DFT results

formula	space group	case	method	remark	result	measured
ThMoB4	Cmmm	-	r²SCAN	-	formation energy -0.60 eV/atom	-
GaSSeTl	P3m1, no. 156	(0001)-plane biaxial strain: +2.25%, cell clamped out of plane	PBE+D3(BJ)	-	mean distance to the nearest neighbour 2.565 Å; shortest distance from S to its first shell of neighbours 2.462 Å; longest distance from S to its first shell of neighbours 2.606 Å	-
BLaZn₃	Pm3̄m, no. 221	under 4 GPa pressure	PBE	-	density of states within about 0.2 eV of the Fermi level 0.824 states/eV per atom; elastic constant C11 62.47 GPa; elastic constant C12 101.5 GPa; elastic constant C44 -19.00 GPa	-
CdMgSSe	Pmm2, no. 25	-	PET-OMat-S (machine-learned potential)	-	volume 26.4 Å³/atom	-
CrTiCN	R3m	-2% biaxial strain in the (0001) plane	WC	not the ground state	calculated band gap 0.00 eV	-
cadmium sulphide (CdS)	P6₃mc, no. 186	-	r²SCAN	-	bulk modulus 60 GPa	CdS (wurtzite, P63mc): bulk modulus 62.7 GPa
CuCoSeTe	-	sheet, on the lattice of FeCoSeTe	PBE	-	magnetic moment 0.62 μB/atom	-
InGa3N4	Pm	+2% uniaxial strain along [010]	PBE	doubtful	mean electronic relative permittivity 7.844; long-wavelength refractive index (mean over directions) 2.801	-
Mo₂SSeTe₂	P3m1, no. 156	-	r2SCAN+rVV10	-	volume 22.3 Å³/atom	-
AlGa₃N₄	Cm, no. 8	ε_biax = +2% in the (100) plane	PBE	-	electron effective mass 0.18 m_e	-
AgAsClIn	P3m1, no. 156	ε_biax = +1% in the (0001) plane	BLYP	-	energy relative to the unstrained cell 0.992 meV/atom; mean in-plane stress, positive in tension 0.600 GPa	-
β-mercury sulfide	F4̄3m, no. 216	-	PBEsol	without LO-TO splitting	highest zone-center phonon 171 cm-1	HgS (F-43m): highest zone-centre phonon 177 cm⁻¹ (film, optical spectra)
α-Ga2O3	R-3c	+2.4% biaxial strain in the (0001) plane, other dimensions held	GFN1-xTB (tight binding)	-	energy relative to the unstrained cell 12.47 meV/atom; mean in-plane stress, positive in tension 7.614 GPa	-
HfO₆Pb₂Zr	R3m, no. 160	-	PBE	-	electron effective mass 0.36 m_e	-
InO₂S₂Ta	Cmmm, no. 65	-	PBE	-	lattice constant a 6.752 Å; lattice constant b 8.894 Å; lattice constant c 3.403 Å; density 6.369 g/cm³; mean distance to the nearest neighbour 2.176 Å	-
C15 CaIr₂	Fd3̄m, no. 227	-	TPSS	doubtful: it includes the strain energy of another functional's geometry	formation energy -0.37 eV/atom	-
Cd4SeSTe2	Pm	+2.4% biaxial strain in the (001) plane, other dimensions held	r²SCAN	-	mean distance to the nearest neighbour 2.693 Å; shortest distance from S to its first shell of neighbours 2.591 Å; longest distance from S to its first shell of neighbours 2.684 Å	-
HfN₄TiZr₂	P2/m, no. 10	(001)-plane biaxial strain: +3.6%, cell clamped out of plane	PBEsol	-	density of states within about 0.2 eV of the Fermi level 0.403 states/eV per atom; energy relative to the unstrained cell 51.17 meV/atom; mean in-plane stress, positive in tension 19.27 GPa	-
C₃GeSi₃Sn	P3m1, no. 156	under 1.5 GPa pressure	optB86b-vdW	-	density of states within about 0.2 eV of the Fermi level 0.219 states/eV per atom	-
Fe₃Mn	P4/mmm, no. 123	ε_biax = -2% in the (110) plane	MEAM (force field)	-	volume 11.7 Å³/atom	-
AlBN2	P3m1	-	MACE-MPA-0+D3(BJ) (machine-learned potential)	-	elastic constant C44 101.7 GPa; Poisson's ratio (Hill average) 0.259; Vickers hardness (empirical estimate) 20.07 GPa; longitudinal speed of sound in a polycrystal 11.02 km/s; transverse speed of sound in a polycrystal 6.283 km/s; elastic Debye temperature 1035 K	-
O₅TiW	Amm2, no. 38	(100)-plane biaxial strain: -4.5%, cell clamped out of plane	PBE	-	mean distance to the nearest neighbour 1.848 Å; shortest distance from W to its first shell of neighbours 1.775 Å; longest distance from W to its first shell of neighbours 1.997 Å	-
InO₇ScSi₂	C2, no. 5	-	HSEsol	-	calculated band gap 5.14 eV	-
AgCl₆Cs₂Y	Fm3̄m, no. 225	+3% strain applied along the [001] axis	PET-MAD-S 1.6 (machine-learned potential)	-	energy relative to the unstrained cell 2.704 meV/atom; uniaxial stress, positive in tension 0.843 GPa	-
MoSTe	R3m	-1.6% biaxial strain in the (0001) plane	HSE06@PBE	-	calculated smallest direct gap 1.833 eV	-
Ge₄SSeTe₂	Pm, no. 6	ε_biax = -2% in the (001) plane	HSE06@PBE	-	calculated smallest direct gap 0.868 eV	-
titanium orthosilicate (TiSiO₄)	C2, no. 5	ε_biax = +2% in the (001) plane	rigid-ion Morse (force field)	-	energy relative to the unstrained cell 9.686 meV/atom; mean in-plane stress, positive in tension 3.821 GPa	-
WNbSe3Te	P3m1	+3% biaxial strain in the (0001) plane	LDA (VWN)	-	density of states within about 0.2 eV of the Fermi level 0.520 states/eV per atom	-
CsSnI2Br	P4/mmm	+2.4% biaxial strain in the (001) plane	PBE	-	mean in-plane stress, positive in tension 0.846 GPa	-
HfCoGa5	P4/mmm	-	PBE	-	lattice constant a 4.154 Å; lattice constant c 6.630 Å; density 8.507 g/cm³; mean distance to the nearest neighbour 2.578 Å; shortest distance from Co to its first shell of neighbours 2.453 Å; longest distance from Co to its first shell of neighbours 2.453 Å	-
Sc6GaN7	C2/m	-	SevenNet-0 (machine-learned potential)	-	volume 11.2 Å³/atom	-
Al₂NP	P3m1, no. 156	-	PBE	doubtful: differences from other cells or methods may come from unequal k-meshes, smearings or other settings	shear modulus (Hill average) 56.12 GPa; Young's modulus (Hill average) 144.1 GPa; elastic constant C11 177.9 GPa; elastic constant C12 77.37 GPa; elastic constant C13 62.47 GPa; elastic constant C33 245.9 GPa	-